With SOGGA, we obtain for a neutral O interstitial (Oᵢ) in rhombohedral Hf₃TiSe₈ (R-3m) (24-atom host supercell) a theoretical HOMO-LUMO energy gap ΔEHL of 0.067 eV. With HSE06, we obtain for orthorhombic Ni₆In₂Sn₃Sb (Pmm2) an average volume per atom of 16.9 Å³/atom. With PBEsol, we obtain for trigonal Fr₄K₂I₅Cl (P-3m1) a theoretical energy band gap of 3.56 eV. Calculations on monoclinic Co₃Ag₂Cu₃ (Cm) with HSE06 yield an electronic density of states near the Fermi level (within about 0.4 eV) of 0.292 states/eV per atom. With r2SCAN+D3(BJ), we obtain for a two-dimensional crystal of monoclinic GaSe (C2/m) (1-layer-thick film) a conduction band minimum below the vacuum level of 3.41 eV. Experimentally, GaSe (phase not stated) has an electron affinity of 3.35 eV. With r²SCAN, we obtain for tetragonal Ti₅Co₃Al₂ (P4/mmm) (remark: doubtful: two programs disagree under PBEsol) a net magnetization of 0.46 μB per atom. Calculations on the orthorhombic K₂Pd₃Te₄(0 0 1) surface (Fmmm) (t_film = 20.2 Å) with HSEsol yield an ionization potential of 4.02 eV. Calculations on the orthorhombic RaSrCdSb₂(0 1 0) surface (Cmc2₁) (t_film = 9.4 Å) with r²SCAN yield a conduction band minimum below the vacuum level of 1.79 eV. With HSE06, we obtain for zircon-type TmVO₄ a theoretical energy band gap of 4.48 eV. In experiments on it, the band gap is 3.7 eV (optical measurement). With r2SCAN+rVV10, we obtain for rhombohedral La₆Al₇ (R-3m) an electronic density of states near the Fermi level (within about 0.4 eV) of 0.644 states/eV per atom. Calculations on Mo incorporated on the Al sublattice (MoAl) in zincblende AlP (F-43m) (substituted fraction x = 1/27) with WC (remark: doubtful: it includes the strain energy of another functional's geometry) yield a substitution energy of 3.13 eV. Calculations on the (100) surface of Zn7Al (I4/mmm) (7.7 Å film) with HSE06 yield an electronic density of states near the Fermi level (within about 0.2 eV) of 0.323 states/eV per atom.